Simulation summary

Within PBE, B2 TiRu in Pm-3m, cubic is found to have a lattice constant a of 3.081 Å, a density of 8.456 g/cm³, a mean distance to the nearest neighbour of 2.668 Å and a shortest distance between two atoms of 2.668 Å. As measured, TiRu (Pm-3m) has a = 3.07 Å (B2).
Within LDA, a nanosheet of 1T-hafnium disulfide (2 layers) is found to have a cleavage energy of 0.2 J/m².
Within PBE, a nitrogen atom occupying an oxygen lattice site (site 1 of 8) in silica in P1, triclinic (1 in 16) is found to have a net spin moment of the cell of 1 μB and a largest spin moment on one atom of 0.544 μB.
The (100) surface of LaIrGe3 in I4mm (4.4 Å film) was studied in PBEsol, where its calculated band gap equals 0.0 eV. Experiment gives bulk LaIrGe3 (I4mm) a band gap of 0 eV (a metal, no gap).
Within LDA, a sheet of 2H-CdI2 in P-3m1 (3 layers) is found to have an electron affinity of 4.0 eV.
A (001) slab of monoclinic zinc tungstate (4.9 Å film) was studied in PBEsol, where its surface energy equals 0.8 J/m².
A nanosheet of ReAg2Cl6 in R-3, rhombohedral (1 layer) was studied in HSE06@PBE, where its ionization energy equals 7.3 eV.
A (11-20) slab of PtCuGaAs in P3m1, trigonal (7.6 Å film) was studied in PBE, where its work function equals 4.7 eV.
ordered CdS0.5Se0.5 in Cm, monoclinic was studied in r²SCAN, where its lattice constant a equals 15.69 Å, its lattice constant b equals 4.256 Å, its lattice constant c equals 7.366 Å, its density equals 5.135 g/cm³, its mean distance to the nearest neighbour equals 2.579 Å and its β of the conventional cell equals 118.0 °.
Within PBEsol, a (100) slab of Fe3NiP2 in Pmn21, orthorhombic (3.5 Å film) is found to have a mean distance to the nearest neighbour of 2.232 Å, a distance between the film's outermost nuclei of 2.222 Å and a shortest distance between two atoms of 2.186 Å.
Within PBE, Sn3Si2GeO12 in P2, monoclinic is found to have a calculated band gap of 2.5 eV.
Within PBEsol, a (110) slab of cubic boron arsenide in F-43m, cubic (13.5 Å film) is found to have an electron affinity of 4.9 eV.